First-principles data

hybrid DFT (HSE06) predicts that Z-phase NbCrN (remark: without LO-TO splitting) has a highest optical phonon frequency at Γ of 595 cm^-1.

hybrid DFT (HSE06) gives ScHf₅ in P-62m (remark: without LO-TO splitting) a highest optical phonon frequency at Γ of 220 cm^-1.

DFT (PBEsol) predicts that Rh₂Cu₃ in I4/mmm (under an applied pressure of 4 GPa) (remark: without LO-TO splitting) has a highest optical phonon frequency at Γ of 265 cm^-1.

DFT (r2SCAN) gives chalcopyrite MgGeP₂ (+2% (100) biaxial strain, out-of-plane dimension fixed) (remark: without LO-TO splitting) a highest optical phonon frequency at Γ of 369 cm^-1.

SevenNet-0 (machine-learned potential) predicts that cubic inverse perovskite Ca₃GeO (remark: without LO-TO splitting) has a highest optical phonon frequency at Γ of 258 cm^-1.

PET-MAD-S 1.6 (machine-learned potential) predicts that ordered Sn₀.₂₅Ge₁.₇₅C in P3m1 (uniaxially strained by +0.5% along [11-20]) (remark: without LO-TO splitting) has a highest optical phonon frequency at Γ of 704 cm^-1.

SevenNet-l3i5 (machine-learned potential) predicts that Ca4Ag3AuAs4 in Imm2 (on the lattice of Ca4Ag3AuP4) (remark: without LO-TO splitting) has a highest optical phonon frequency at Γ of 231 cm^-1.

hybrid DFT (HSE06) predicts that LaZnSi in I4₁md (remark: without LO-TO splitting) has a highest optical phonon frequency at Γ of 314 cm^-1.

MACE-MPA-0 (machine-learned potential) gives Fe₃PtN in Pm-3m (remark: without LO-TO splitting) a highest optical phonon frequency at Γ of 472 cm^-1.

SevenNet-0 (machine-learned potential) gives MnGaSi in I4/mmm (+2% (001) biaxial strain, out-of-plane dimension fixed) (remark: without LO-TO splitting) a highest optical phonon frequency at Γ of 314 cm^-1.

DFT (LDA) predicts that HfPtZn₂ in F-43m (remark: without LO-TO splitting) has a highest optical phonon frequency at Γ of 180 cm^-1.

PET-OMAD-S (machine-learned potential) gives Ge₅SSeTe₃ in Cm (under biaxial strain of +1% in the (001) plane) (remark: without LO-TO splitting) a highest optical phonon frequency at Γ of 233 cm^-1.

hybrid DFT (HSE06) gives YTiSb in P4/nmm (remark: without LO-TO splitting) a highest optical phonon frequency at Γ of 266 cm^-1.

MACE-MPA-0 (machine-learned potential) gives Ba2SrInO in P4/mmm (remark: without LO-TO splitting) a highest optical phonon frequency at Γ of 188 cm^-1.

DFT (LDA) gives InAlS₃ in Cmc2₁ (remark: without LO-TO splitting) a highest optical phonon frequency at Γ of 479 cm^-1.

hybrid DFT (HSE06) gives Cs2MoF5 in P4/mmm (remark: not the ground state; without LO-TO splitting) a highest optical phonon frequency at Γ of 507 cm^-1.

HISS predicts that Y₂C₃N₆ in C2/m (remark: without LO-TO splitting) has a highest optical phonon frequency at Γ of 2172 cm^-1.

DFT (PBEsol) gives Y3Ag2Al in P-3m1 (remark: without LO-TO splitting) a highest optical phonon frequency at Γ of 243 cm^-1.

DFT (LDA) predicts that HgAlSBr in P3m1 (on the lattice of HgAlSCl) (remark: without LO-TO splitting) has a highest optical phonon frequency at Γ of 523 cm^-1.

Measurements on BAs (zinc blende, F-43m) find a highest zone-centre phonon of 698 cm⁻¹ (single crystal, 294 K, Raman spectroscopy). DFT (r2SCAN) predicts that w-BAs (remark: without LO-TO splitting) has a highest optical phonon frequency at Γ of 710 cm^-1.

MACE-MPA-0 (machine-learned potential) predicts that InBiTe₂ in R3m (remark: without LO-TO splitting) has a highest optical phonon frequency at Γ of 123 cm^-1.

PBEsol+SOC gives Fr4ZnSb2 in R-3m (remark: without LO-TO splitting) a highest optical phonon frequency at Γ of 274 cm^-1.

Measurements on IrBiS (P213) find a highest zone-centre phonon of 328.8 cm⁻¹ (single crystal, 295 K, Raman). DFT (r2SCAN) predicts that IrBiS in P2₁3 (remark: without LO-TO splitting) has a highest optical phonon frequency at Γ of 329 cm^-1.

hybrid DFT (HSE06) gives PdNiAuIn in Pmmm (under biaxial strain of -3% in the (001) plane) (remark: without LO-TO splitting) a highest optical phonon frequency at Γ of 218 cm^-1.